First-principles data

Calculations on In2Sc2YN5 (I4mm, #107) with revTPSS yield a calculated minimum vertical band gap of 0.653 eV.
Calculations on a 2D sheet of ordered GaSe0.5S0.5 (R3m, #160) (layer count 2) with PBE0@PBE yield a calculated minimum vertical band gap of 3.183 eV.
Calculations on a (001)-oriented surface of BiPtTe (P213, #198) (6.8 Å thick film) with PBE yield a calculated minimum vertical band gap of 0.268 eV.
With HSE06@PBE, we obtain for a (010)-oriented surface of AlNa3GeSe (Ima2, #46) (13.8 Å thick film) a calculated minimum vertical band gap of 1.207 eV.
Calculations on a (001)-oriented surface of zinc tin trioxide (C2/m, #12) (18.0 Å thick film) with PBE yield a calculated minimum vertical band gap of 1.231 eV. When bulk ZnSnO3 (R-3) is measured, the optical gap is 3.7 eV (at an unstated temperature, by optical absorption).
With GLLB-SC, we obtain for the (10-10) surface of 2H-SiC (P63mc) (5.4 Å film, hydrogen-capped) a calculated minimum vertical band gap of 5.473 eV. Experiment gives bulk SiC (3C, F-43m) a smallest direct gap of 6.0 eV (298 K).
With WC, we obtain for a (11-20)-oriented surface of wurtzite aluminium antimonide (8.7 Å thick film) a calculated minimum vertical band gap of 1.293 eV. Measurements on bulk AlSb (zincblende, F-43m) find a smallest direct gap of 2.32 eV (77 K, optical).
Calculations on a (010)-oriented surface of Zn2CdMgO4 (Cm, #8) (5.0 Å thick film) with HSE06@PBE yield a calculated minimum vertical band gap of 3.119 eV.